{"compound": "Cu5GaAl2", "space_group": "I4/mmm", "method": "DFT-PBEsol", "volume [Å³/atom]": 12.4}
{"compound": "Pd2Au3Sn2", "space_group": "C2/m", "method": "DFT (r2SCAN)", "volume [Å³/atom]": 18.3}
{"compound": "In4Hf2SnO12", "space_group": "P1", "method": "DFT (r2SCAN)", "volume [Å³/atom]": 12.3}
{"compound": "RbInSeS", "space_group": "P2/m", "method": "DFT (r2SCAN)", "volume [Å³/atom]": 27.2}
{"compound": "Fe2Ga3", "space_group": "P-3m1", "method": "DFT-PBEsol", "volume [Å³/atom]": 14.2}
{"compound": "Mo4Cr5", "space_group": "I4/mmm", "method": "SevenNet-0 (machine-learned potential)", "volume [Å³/atom]": 13.7}
{"compound": "SrCaGe", "space_group": "F-43m", "method": "PET-OMat-S+D3(BJ) (machine-learned potential)", "volume [Å³/atom]": 33.1, "experiment": "SrCaGe (Pnma): volume 30.77 Å³/atom (diffraction)"}
{"compound": "RuCo5Al6", "space_group": "Cmmm", "method": "DFT (r2SCAN)", "volume [Å³/atom]": 11.6}
{"compound": "Sc2Ag", "space_group": "C2/m", "method": "DFT-PBEsol", "volume [Å³/atom]": 21.1}
{"compound": "Co2Pd3Ni2", "space_group": "R3m", "method": "DFT (r2SCAN)", "volume [Å³/atom]": 12.8}
{"compound": "Zn3NiO4", "space_group": "Cmmm", "method": "DFT-PBEsol", "remark": "not the ground state", "volume [Å³/atom]": 9.5}
{"compound": "TiSn2S2Te2Se2", "space_group": "C2/m", "method": "rev-vdW-DF2", "volume [Å³/atom]": 26.0}
{"compound": "ScCo2Sn", "space_group": "P4/mmm", "method": "DFT (r2SCAN)", "volume [Å³/atom]": 15.0, "experiment": "ScCo2Sn (Fm-3m): volume 14.81 Å³/atom (diffraction)"}
{"compound": "HfRu2Si2", "space_group": "I4/mmm", "method": "DFT (r2SCAN)", "volume [Å³/atom]": 15.3}
{"compound": "Cs2CdGeS4", "space_group": "I-4", "method": "DFT (r2SCAN)", "volume [Å³/atom]": 30.8}
{"compound": "RuNi8", "space_group": "I4/mmm", "method": "DFT-PBEsol", "volume [Å³/atom]": 10.8}
{"compound": "Y2LuSc3Pd6", "space_group": "Immm", "method": "DFT (r2SCAN)", "volume [Å³/atom]": 19.4}
{"compound": "Hf3TiZn", "space_group": "Cmcm", "method": "DFT (r2SCAN)", "volume [Å³/atom]": 19.7}
{"compound": "Sr2CuGe2O7", "space_group": "P-421m", "method": "PET-OMat-S (machine-learned potential)", "volume [Å³/atom]": 15.5}
{"compound": "TiGeN2O", "space_group": "Cc", "method": "MACE-MPA-0+D3(BJ) (machine-learned potential)", "volume [Å³/atom]": 15.1}
{"compound": "CaAlSiO4F", "space_group": "C2/c", "method": "DFT (r2SCAN)", "volume [Å³/atom]": 10.8, "experiment": "volume 10.75 Å³/atom (diffraction)"}
{"compound": "CsRbCd2SbAs", "space_group": "Imm2", "method": "DFT-PBEsol", "volume [Å³/atom]": 32.3}
{"compound": "FePt2", "space_group": "I41/amd", "method": "DFT (r2SCAN)", "volume [Å³/atom]": 14.4}
{"compound": "Ta3Au2", "space_group": "I4/mmm", "method": "SevenNet-l3i5 (machine-learned potential)", "volume [Å³/atom]": 18.0}
{"compound": "Hf2RuAu6", "space_group": "C2/m", "method": "DFT-PBEsol", "volume [Å³/atom]": 17.1}
{"compound": "Hf2Te3Se5", "space_group": "Pm", "method": "DFT-PBEsol", "volume [Å³/atom]": 26.2}
{"compound": "GaSe (gallium(II) selenide)", "space_group": "Fm-3m", "method": "GAM", "volume [Å³/atom]": 23.5, "experiment": "GaSe (P63/mmc): volume 24.24 Å³/atom (diffraction)"}
{"compound": "Rb2K2Zn2SiGe", "space_group": "Amm2", "method": "SevenNet-0+D3(BJ) (machine-learned potential)", "volume [Å³/atom]": 31.1}
{"compound": "Ga2Al2N3P", "space_group": "R3m", "method": "PET-OMat-S (machine-learned potential)", "volume [Å³/atom]": 13.1}
{"compound": "Zr2Co2Ga", "space_group": "C2/m", "method": "PET-OMat-S (machine-learned potential)", "volume [Å³/atom]": 16.0}
{"compound": "SnPt2STe4Se", "space_group": "Cm", "method": "DFT-PBEsol", "volume [Å³/atom]": 24.4}
{"compound": "Pd2Co2Ni2Ge3", "space_group": "Amm2", "method": "DFT-PBEsol", "volume [Å³/atom]": 12.7}